O3-NaCoO2 (R-3m): theory against experiment

Thermal expansion at 300 K. Calculations give 9.256 10⁻⁶/K with DFT (LDA), 10.01 10⁻⁶/K with DFT-PBEsol and 8.71 10⁻⁶/K with PET-OMAD-S (machine-learned potential). In the lab it is 9.8 10⁻⁶/K (O3-type layered, powder, in the basal plane, 300 K, temperature-dependent synchrotron XRD).

Lattice constant c. Calculations give 15.38 Å with DFT-PBEsol, 15.6 Å with DFT-PBE and 15.45 Å with DFT-r2SCAN. Experiment gives 15.609 Å (O3 three-layer trigonal, single crystal, hexagonal setting, single-crystal diffraction).

Lattice constant a. Calculations give 2.928 Å with DFT-PBE, 2.884 Å with DFT-r2SCAN and 2.89 Å with DFT-PBEsol. Experiment gives 2.88 Å (rhombohedral, ABCABC oxygen packing, powder), 2.886 Å (O3-type layered, 300 K, hexagonal setting, synchrotron powder XRD), 2.888 Å (rhombohedral layered, 300 K, hexagonal setting, powder XRD) and 2.889 Å (O3 three-layer trigonal, single crystal, hexagonal setting, single-crystal diffraction).

Lattice thermal conductivity at 300 K. Calculations give 41 W/(m K) with r2SCAN+U, 30.86 W/(m K) with PET-OMAD-S (machine-learned potential), 35.12 W/(m K) with DFT-PBEsol, 41.09 W/(m K) with DFT-r2SCAN, 39.48 W/(m K) with Boltzmann equation in the hybrid HSE06, by the Boltzmann equation in HSE06, 40.71 W/(m K) with Boltzmann equation in r2SCAN+U, 26.17 W/(m K) with PET-OMat-S (machine-learned potential), 44.13 W/(m K) with PET-MAD-S 1.6+D3(BJ) (machine-learned potential) and 41.1 W/(m K) with Boltzmann equation in PET-MAD (on a structure that the potential relaxed and DFT didn't), by the Boltzmann equation in a learned potential. Experiment gives 37 W/(m K) (thermal conductivity, in the basal plane, 300 K).

Highest zone-center phonon (calculated without LO-TO splitting). Calculations give 585.4 cm⁻¹ with PBE+U, 614 cm⁻¹ with r2SCAN+U, 596.8 cm⁻¹ with DFT (LDA), 557.2 cm⁻¹ with DFT-PBE, 583.2 cm⁻¹ with PET-MAD-S 1.6+D3(BJ) (machine-learned potential), 459 cm⁻¹ with MACE-MPA-0+D3(BJ) (machine-learned potential), 576.7 cm⁻¹ with DFT-PBEsol, 578.4 cm⁻¹ with PET-OMAD-S (machine-learned potential) and 449.5 cm⁻¹ with SevenNet-0 (machine-learned potential). In the lab it is 586 cm⁻¹ (powder, Raman scattering).